Computed values

According to PBE, HfNiGeSi (Pm, no. 6) (+1.2% biaxial strain in the (001) plane) has a lattice parameter a of 6.201 Å, a b-axis lattice constant of 3.104 Å, a lattice parameter c of 6.661 Å, a crystal density of 8.751 g cm⁻³, a mean nearest-neighbor separation of 2.473 Å and a distance from silicon to the closest atom in its first coordination shell of 2.324 Å.

At the PBEsol level, VNbAs2Cl2 (P2/m, no. 10) (+3% biaxial strain in the (010) plane) shows a lattice parameter a of 6.086 Å, a b-axis lattice constant of 3.212 Å, a lattice parameter c of 6.674 Å, a crystal density of 5.094 g cm⁻³, a mean nearest-neighbor separation of 2.465 Å and a distance from chlorine to the closest atom in its first coordination shell of 2.391 Å.

At the PBEsol level, Ca2FeMoO6 (P21/c) (-3% biaxial strain in the (010) plane) (remark: doubtful) shows a lattice parameter a of 5.134 Å, a b-axis lattice constant of 5.535 Å, a lattice parameter c of 8.902 Å, a crystal density of 5.253 g cm⁻³, a mean nearest-neighbor separation of 1.975 Å and a distance from oxygen to the closest atom in its first coordination shell of 1.848 Å. Experimentally, Ca2FeMoO6 (P21/c) has b = 5.522 Å (295 K, powder diffraction, on the paper's own axes).

According to r²SCAN, Pb6SeTe5 (P-3m1, no. 164) has a lattice parameter a of 4.579 Å, a lattice parameter c of 22.44 Å, a crystal density of 7.986 g cm⁻³, a mean nearest-neighbor separation of 3.227 Å, a distance from selenium to the closest atom in its first coordination shell of 3.130 Å and a longest Se bond length in the first coordination shell of 3.130 Å.